{"formula": "CrAuSe4", "sg": "P2/m", "xc": "r2SCAN", "highest hole effective mass in any crystal direction [m_e]": 0.82, "separation ΔE between the top valence band and the next lower band at the hole band edge [eV]": 0.68, "minimum interband spacing to the next-higher band over near-edge electron states [eV]": 0.43, "smallest energy separation to the next band among states near the valence band maximum [eV]": 0.53}
{"formula": "CaY4Co2", "sg": "P-3m1", "xc": "r2SCAN", "ρ_calc [g cm⁻³]": 4.22, "energy relative to competing phases [meV/atom]": 46, "atomisation energy per atom [eV/atom]": 4.02, "DOS(E_F) [per eV per atom]": 0.60}
{"formula": "NbTiH4", "sg": "P4/mmm", "xc": "r2SCAN", "magnetic moment per atom [μB/atom]": 0.00}
{"formula": "Na3SBr", "sg": "R3c", "xc": "PBEsol", "computed smallest direct band-gap energy E_g,dir [eV]": 2.36}
{"formula": "yttrium calcium oxoborate (Ca4YO(BO3)3)", "sg": "Cm", "xc": "DD-r2SCANH with spin-orbit coupling", "computed bandgap energy [eV]": 8.03}
{"formula": "RuTa2H", "sg": "I4/mcm", "xc": "r2SCAN", "formation enthalpy [eV/atom]": -0.21}
{"formula": "rhombohedral bismuth iodide", "sg": "R-3", "xc": "HSE06", "computed smallest direct band-gap energy E_g,dir [eV]": 3.18, "lab value": "smallest direct gap 1.96 eV (single crystal, spectroscopic ellipsometry)"}
{"formula": "Ru2Y2Te", "sg": "R-3m", "xc": "r2SCAN", "frequency of the softest optical mode at the Brillouin-zone center [cm-1]": 82, "ω_max(Γ) without LO-TO splitting [cm-1]": 191}
{"formula": "ThGaN", "sg": "Cmcm", "xc": "r2SCAN", "magnetic moment per atom [μB/atom]": 0.00}
{"formula": "Bi4PbHg3", "sg": "Im-3m", "xc": "PBE", "formation enthalpy [eV/atom]": 0.12}
{"formula": "SnSrN2", "sg": "I-42d", "xc": "r2SCAN+rVV10", "highest hole effective mass in any crystal direction [m_e]": 2.35, "separation ΔE between the top valence band and the next lower band at the hole band edge [eV]": 0.67, "minimum interband spacing to the next-higher band over near-edge electron states [eV]": 2.49, "smallest energy separation to the next band among states near the valence band maximum [eV]": 0.59, "energy of the lowest opposite-spin conduction state above the conduction band minimum [eV]": 0.00, "energy separation between the VBM and the opposite-spin valence band edge [eV]": 0.00}
{"formula": "In2PdTe3", "sg": "R-3m", "xc": "PBEsol", "ω_ln [meV]": 7.8, "London magnetic penetration depth of the defect-free crystal [nm]": 51, "intrinsic coherence length ξ_0 [nm]": 283, "relative spread of the superconducting gap Δ_k across the Fermi surface [%]": 37, "twice the first moment of the Eliashberg function α²F(ω) [meV²]": 65}
{"formula": "G-lanthanum disilicate", "sg": "P21/c", "xc": "r2SCAN", "magnetic moment per atom [μB/atom]": 0.00}
{"formula": "Ti6ZnCa5O18", "sg": "P3", "xc": "r2SCAN", "computed bandgap energy [eV]": 3.32}
{"formula": "HfOBr2", "sg": "Immm", "xc": "HSE06", "computed smallest direct band-gap energy E_g,dir [eV]": 3.55}
{"formula": "Ga4Ni4Nb", "sg": "P63/mmc", "xc": "a learned potential, quasi-harmonic to first order, on a structure that the potential relaxed and DFT didn't", "average linear thermal expansion coefficient at 300 K (machine-learning potential) [ppm/°C]": 11.7, "average linear CTE (300–1000 K, MLIP) [ppm/°C]": 12.3, "Grüneisen parameter γ at 300 K (MLIP)": 1.85, "(∂P/∂T)_V at 300 K from a machine-learned interatomic potential [MPa/K]": 5.22, "α_a(300 K) from a machine-learned interatomic potential [ppm/°C]": 13.3, "linear thermal expansivity parallel to b at T = 300 K (machine-learned force field) [ppm/°C]": 13.3}